First-principles data

| compound | space group | system | functional | remark | calculated band gap [eV] | experiment |
|---|---|---|---|---|---|---|
| Ba2FeNbO6 | P4/mmm | -2% biaxial strain in the (110) plane | DFT-PBEsol | not the ground state | 0.00 | - |
| Nb2O5 | Pmm2 | +1% biaxial strain in the (010) plane | HSE06@PBE | - | 3.33 | unstrained Nb2O5 (amorphous): band gap = 3.4 eV |
| Nb3P | I-42m | at 20 GPa | DFT-PBEsol | - | 0.00 | Nb3P (Ti3P type (tP32), P42/n) at ambient pressure: band gap = 0 eV (a metal, no gap) |
| ordered PbS0.25Se0.25Te0.5 | Pmm2 | +1.6% biaxial strain in the (001) plane, other dimensions held | DFT-HSE06 | doubtful: the step to a band edge, which was taken from another method's bands, may not hold here | 1.06 | - |
| GeSi2O6 | C222 | - | DFT (LDA) | - | 4.61 | - |
| Ti2W3CN4 | P3m1 | - | DFT-PBEsol | - | 0.00 | - |
| BiYO2Te | I4mm | +2.4% uniaxial strain along [100], other dimensions held | GLLB-SC | - | 1.65 | - |
| WMo2CrN4 | P3m1 | - | DFT-PBEsol | - | 0.00 | - |
| W4S3Se4Te | Cm | - | r2SCAN+D3(BJ) | - | 0.99 | - |
| Ba2MnMoO6 | Fm-3m | - | DFT-HSE06 | - | 0.49 | - |
| anatase TiO2 | - | +2% uniaxial strain along [001] | revPBE | - | 2.15 | unstrained TiO2 (anatase, I41/amd): band gap = 3.2 eV (bulk) |
| Fe3Ni4Hg | Pmmm | +1.6% biaxial strain in the (001) plane, other dimensions held | vdW-DF-cx | - | 0.00 | - |
| AlNbRu6 | P4/mmm | +3.6% biaxial strain in the (001) plane, other dimensions held | LAK | - | 0.00 | - |
| Ag3CuIn2Sn2 | Pm | - | DFT-PBEsol | - | 0.00 | - |
| TiSn3S8 | Pm | - | DFT-r2SCAN | - | 0.15 | - |
| WGeO4 | Pnna | - | HSE06@PBE | - | 2.35 | - |
| PbSnO2 | P4mm | - | PBE0@PBE | - | 1.72 | - |
| ordered Ge0.5Si0.5O2 | P2_1 | -1.5% biaxial strain in the (001) plane | rVV10 | - | 3.97 | - |
| Ag11CuSn4 | Amm2 | +2.4% biaxial strain in the (001) plane, other dimensions held | DFT-PBE | - | 0.00 | - |
| GeSi5N8 | R-3m | +0.8% biaxial strain in the (0001) plane | GFN1-xTB (tight binding) | - | 1.97 | - |
| β-GaSe | P63/mmc | +1.6% biaxial strain in the (0001) plane | DFT (LDA) | - | 0.27 | unstrained GaSe (P63/mmc): band gap = 1.98 eV (295 K, optical absorption) |
| ordered AlP0.25Sb0.75 | Pmm2 | +2% biaxial strain in the (001) plane | PBE0 | - | 1.97 | - |
| K2NaAlF6 | Fm-3m | -2.25% biaxial strain in the (111) plane | HSE06@PBE | - | 9.58 | - |
| wurtzite LiCl | - | at 4 GPa | WC | - | 6.16 | LiCl (phase not stated) at ambient pressure: band gap = 9.4 eV (minimum gap) |